First-principles data

According to GGA-PBE, a 2D form of Si6As5P (remark: doubtful) has an IP of 5.4 eV.

According to PBE+D3, the (010) surface of BiF3 (Pnma) (3.6 Å film) has an IP of 8.5 eV.

According to r²SCAN, a 2D form of 2H-WS2 (P6_3/mmc, hexagonal) (N = 5 layers) has an IP of 5.3 eV. In experiments on WS2 (R3m), the ionisation energy is 5.74 eV (film, 1 layer).

According to PBE0@PBE, Ca2Cl3Br (11-20) (P-6m2, hexagonal) (d_slab = 11.8 Å) has an IP of 7.6 eV.

At the HSE03 level, gamma-CuI (110) (F-43m, cubic) (d_slab = 10.5 Å) shows an IP of 5.4 eV. Measurements on CuI (F-43m) find an ionisation energy of 5.2 eV.

At the r²SCAN level, MnZnS2 (11-20) (P3m1, trigonal) (d_slab = 5.8 Å) (remark: not the ground state) shows an IP of 5.4 eV.

At the r²SCAN+D3(BJ)-ATM level, the (001) surface of rock-salt ScN (Fm-3m) (20.3 Å film) shows an IP of 3.7 eV.

At the optB88-vdW level, a film, in (10-10) orientation, of ZnO (thickness ≈ 11 Å) shows an IP of 6.1 eV.

According to PBE+D3(BJ), the (11-20) surface of AlInO3 (R3c) (10.4 Å film) has an IP of 6.7 eV.

According to r²SCAN, ZrTiO4 (100) (Pmn2_1, orthorhombic) (d_slab = 5.8 Å) has an IP of 7.8 eV.

According to GGA-PBE, Ga3AlN4 (010) (Cm, monoclinic) (d_slab = 8.0 Å) has an IP of 5.7 eV.

At the r²SCAN level, the (110) surface of zinc-blende InSb (F-43m) (7.0 Å film) shows an IP of 4.8 eV. Experimentally, it has an ionisation energy of 4.77 eV (single crystal, (110) face, photoelectric threshold).